Computed values

crystal; space group; system; measured; functional; remark; result
K5H4I; Immm, #71; -; -; DFT (r2SCAN); -; enthalpy of formation -0.53 eV/atom
InAl3SbAs3; P3m1; -; -; DFT-LDA; -; average volume per atom 24.9 Å³/atom
stannite ZnCu2GeSe4; -; ε_biax = -1% in the (001) plane; unstrained ZnCu2GeSe4 (I-42m): volume 21.73 Å³/atom (diffraction); DFT (r2SCAN); -; average volume per atom 21.6 Å³/atom
Zn2HgCdSe4; P-42m, #111; -; -; vdW-DF3-opt1; -; average volume per atom 25.5 Å³/atom
full-Heusler Ru2MnSb; -; -; -; DFT (r2SCAN); -; enthalpy of formation -0.24 eV/atom
InNaRb2I4; P2/m, #10; -; -; N12-SX; -; calculated band-gap energy 3.54 eV
zinc-blende GaN; F-43m; +1% biaxial strain in the (110) plane; -; BEEF-vdW; -; "strain energy Es 2.662 meV atom⁻¹; ⟨σ∥⟩ (tension positive) 3.661 GPa"
BiGaO2S; P4mm; -; -; vdW-DF2; -; lowest optical-branch frequency at the BZ center (negative for an imaginary mode) 97.32 cm-1
MoTiZr4N6; P3m1, #156; -; -; DFT (PBEsol); -; calculated band-gap energy 0.00 eV
NbVCN; R-3m, #166; -; -; MGGAC; -; density of states within about 0.2 eV of the Fermi energy 0.416 states/eV per atom
In3BN2SbP; Cm, #8; -; -; DFT (r2SCAN); -; lowest optical-branch frequency at the BZ center (negative for an imaginary mode) 64.05 cm-1
TiMoSTe3; Cm; -; -; PBEsol0; -; calculated band-gap energy 0.93 eV
Nb3Sb; Pm-3n; at 8 GPa; Nb3Sb (Pm-3n) at ambient pressure: Debye temperature 345 K (by calorimetry); DFT (r2SCAN); -; "longitudinal wave velocity of the polycrystalline aggregate 6.093 km/s; polycrystalline shear wave velocity 3.274 km/s; θD from elastic constants 418.0 K"
LiAgCu; P3m1; -; -; DFT (PBEsol); -; "stiffness matrix element C13 36.21 GPa; stiffness matrix element C33 130.8 GPa; stiffness matrix element C44 20.83 GPa; Drude plasma energy ħω_p averaged over directions 7.606 eV; ωp (basal plane) 8.470 eV; Drude plasma frequency for light polarized along c 5.483 eV"
half-Heusler PbPtZr; -; -; -; hybrid DFT (HSE06); doubtful: it includes the strain energy of another functional's geometry; enthalpy of formation -0.95 eV/atom
Sc2Sr3O6; I4/mmm, #139; ε_biax = -2.4% in the (001) plane; -; DFT (PBEsol); -; "lowest optical-branch frequency at the BZ center (negative for an imaginary mode) 77.16 cm-1; average high-frequency dielectric constant 4.120; direction-averaged n(0) 2.030; extraordinary minus ordinary refractive index -0.023"
Al4CdAs4Te; R3m, #160; -; -; DFT-LDA; -; enthalpy of formation -0.42 eV/atom
NiMo2B2; Immm, #71; -; band gap 0 eV (metallic, no gap); hybrid DFT (HSE06); -; calculated band-gap energy 0.00 eV
ZrNbB4; Pmmm; 1 + 1 superlattice; -; WC; -; density of states within about 0.4 eV of the Fermi energy 0.264 states/eV per atom
Sn2TiSe6; C2/m, #12; ε_biax = -3% in the (001) plane; -; PBEsol+DMFT; -; "highest long-lived on-site d-electron moment in the paramagnetic (PM) phase 0.067 μ_B; largest equal-time local magnetic moment of any d shell 1.443 μ_B; quasiparticle mass enhancement 1/Z 1.033"
MoTa2Si6; C222, #21; -; -; DFT-LDA; -; enthalpy of formation -0.55 eV/atom
BiRbSTe; R3m, #160; in the unit cell of CsBiSTe; -; DFT-LDA; -; calculated min. direct gap 1.301 eV
Zn3AuLa2; Pmm2, #25; -; -; hybrid DFT (HSE06); -; calculated band-gap energy 0.00 eV
rock salt InAs; Fm-3m, #225; biaxially strained by +2% in the (001) plane, cell otherwise fixed; -; PET-OMat-S (machine-learned potential); -; "strain energy Es 8.355 meV atom⁻¹; ⟨σ∥⟩ (tension positive) 2.479 GPa"